Calculated properties

GGA-PBE run on rock-salt CdTe (Fm-3m), +1% biaxial strain in the (001) plane finished: volume per atom = 29.1 Å^3/atom [lab value: unstrained CdTe (F-43m): volume = 34.01 Å³/atom (diffraction)]
GGA-PBEsol run on trigonal PdNiAg2Sn4 (#164) finished: volume per atom = 20.1 Å^3/atom
GGA-PBEsol run on rhombohedral PbCdSSe (#160) finished: volume per atom = 23.9 Å^3/atom
PET-OMat-S (machine-learned potential) run on cubic MoCo2 (#227), -2.4% biaxial strain in the (001) plane finished: volume per atom = 11.6 Å^3/atom
GGA-PBE run on orthorhombic Fe2Co3Pt (#65), -3% biaxial strain in the (001) plane finished: volume per atom = 12.3 Å^3/atom
EAM (force field) run on orthorhombic Fe3PtNi8 (#47), -3% biaxial strain in the (100) plane finished: volume per atom = 11.0 Å^3/atom
MACE-MPA-0 (machine-learned potential) run on trigonal Ti2Co2NiSi4 (#156), -0.75% biaxial strain in the (11-20) plane finished: volume per atom = 13.8 Å^3/atom
vdW-DF-cx run on BaSe3 (P-421m) finished: volume per atom = 27.4 Å^3/atom [lab value: volume = 28.15 Å³/atom (diffraction)]
PET-OMat-S (machine-learned potential) run on rhombohedral ordered HgSe0.5Te0.5 (#160), +2% uniaxial strain along [0001] finished: volume per atom = 34.2 Å^3/atom
rev-vdW-DF2 run on hexagonal close-packed Pd finished: volume per atom = 15.0 Å^3/atom [lab value: Pd (Fm-3m): volume = 14.75 Å³/atom (diffraction)]
LDA run on Pd3Ag3Sn2 (Pmm2) finished: volume per atom = 16.3 Å^3/atom
PET-MAD-S 1.6+D3(BJ) (machine-learned potential) run on orthorhombic Cd2Zn2S3Se (#25) finished: volume per atom = 22.7 Å^3/atom
GGA-PBE run on rutile GeO2, -4.5% uniaxial strain along [001] finished: volume per atom = 9.5 Å^3/atom [lab value: unstrained GeO2 (P42/mnm): volume = 9.26 Å³/atom (diffraction)]
rev-vdW-DF2 run on monoclinic ordered GeS0.25Se0.75 (#6) finished: volume per atom = 22.8 Å^3/atom
GGA-PBEsol run on monoclinic ZrTaSi2 (#11) finished: volume per atom = 16.0 Å^3/atom
LDA run on monoclinic AlGeSiO6 (#3) finished: volume per atom = 15.7 Å^3/atom